DFT results

Compound, Symmetry, System, Functional, Remark, Result, experimental value
alpha-Ga2O3, R-3c, "(0001) surface, 13.4 Å film", PBEsol, -, valence band maximum below the vacuum level 6.9 eV, -
wurtzite GaN(10-10) surface, -, film thickness 5.5 Å, WC, -, E_vac − E_CBM 4.2 eV, "electron affinity = 4.06 eV ((10-10) face, scanning tunnelling spectroscopy in vacuum)"
Sc3Ga2N5, I4/mmm, "(110) surface, 4.4 Å film", PBEsol, -, calculated lowest direct band-gap energy E_dir 0.500 eV, -
orthorhombic ZnSb, Pbca, -, PET-OMat-S+D3(BJ) (machine-learned potential), -, V/N 24 Å³ per atom, volume = 24.41 Å³/atom (diffraction)
Cd2ZnTe3 (cadmium zinc telluride), P3m1, "magnesium substituting for zinc, 1 out of 4", PBE, -, lattice parameter a 4.600 Å; c-axis lattice parameter 11.28 Å; average nearest-neighbor distance at the 4-coordinate dopant site 2.840 Å; relative change in mean atomic volume 1.187 %, -
MnZn4Se5 (manganese zinc selenide), R3m, "(11-20) facet, film thickness 6.1 Å", r2SCAN, -, net spin moment 0.5 Bohr magnetons per atom, -
Ba3TiMoO8 (barium titanium molybdenum oxide), R3m, -, PBE, doubtful, electron effective mass m* 3.96 m0, -
Ta4BC, P4/mcc, "V substituting for Ta, 1 in 16", r2SCAN, "doubtful: the cells may differ in a second way, such as a distortion that only some of them made, so their differences needn't come from the stated change", density of states N(E) averaged over approximately E_F ± 0.4 eV 0.427 states/eV per atom, -